Simulation summary

At the DFT (r2SCAN) level, rhombohedral Sc₃PdCu₈ (R3̄m) shows a theoretical density of 7.17 g/cm³, a formation energy ΔEcp relative to the most competing phases of 57 meV per atom, a cohesive energy Ec of 4.21 eV per atom and a DOS at EF of 0.66 per eV per atom.
At the DFT (r2SCAN) level, tetragonal Mg₄CuIn₃ (P4/mmm) shows a bulk modulus B0 of 52 GPa.
At the DFT (r2SCAN) level, Mn5GeSi2 (Cmcm) shows an average energy of a set of vacancies of 1.46 eV.
At the DFT (r2SCAN) level, tetragonal Fe₃Pd₈ (I4/mmm) shows a magnetic moment of 1.10 μB/atom.
According to DFT (r2SCAN), rutile vanadium(IV) oxide has a bulk modulus B0 of 242 GPa. In the lab, VO2 (monoclinic M1, P21/c) shows a bulk modulus of 213 GPa (300 K, high-pressure powder XRD).
At the r2SCAN+rVV10 level, the (11-1) surface of NbSe2Br2 (P-1) shows a surface energy of 0.23 J/m².
According to DFT (r2SCAN), Ni2Ge (Pnma) has a theoretical density of 9.10 g/cm³, a cohesive energy Ec of 4.65 eV per atom and a DOS at EF of 0.506 per eV per atom.
At the r2SCAN+rVV10 level, the (100) face of L10 PtZn shows a surface energy of 2.18 J/m².
According to DFT (r2SCAN), rock salt tin monoarsenide (Fm3̄m) has an E_form of -0.05 eV per atom.
According to DFT (r2SCAN), D022 TaNi₃ (I4/mmm) has a shear modulus of elasticity of 104 GPa and a modulus of elasticity of 274 GPa.
At the r2SCAN+D4 level, hexagonal Bi2Ge2Te5 (P-3m1) shows a bulk modulus B0 of 31 GPa.
According to DFT (r2SCAN), the (100) surface of Sr3MgZr4(AsO4)8 (Cm) has a surface energy of 0.55 J/m².
At the DFT (r2SCAN) level, trigonal HfNbGaC (P3̄m1) shows an elongation of the equilibrium crystal shape of 1.21, a flatness of the Wulff construction of 1, a surface area fraction of the dominant form on the equilibrium crystal shape of 42 %, a weighted surface energy of the Wulff shape of 2.18 J/m², a formation energy ΔEf for a 5 nm crystallite of -0.453 eV per atom and a degree of sphericity of the equilibrium crystal habit of 0.94.
According to DFT (r2SCAN), rhombohedral CaMg₂Ni₉ (R3̄m) has a largest site-resolved magnetic moment of 0.55 μ_B, a saturation magnetisation μ_0M_s of 0.29 T, an absolute value of the spin polarization at EF of 50 % and an energy gain of the FM state over the most stable alternative spin configuration of 18 meV per magnetic atom.
At the r2SCAN+rVV10 level, AgMg2InS4 (I-42m) shows a magnetic moment of 0.00 μB/atom.
According to DFT (r2SCAN), monoclinic ordered Ba₀.₇₅Sr₀.₂₅Ag (Pm) has a theoretical density of 5.50 g/cm³, a formation energy ΔEcp relative to the most competing phases of 4 meV per atom and a DOS at EF of 0.66 per eV per atom.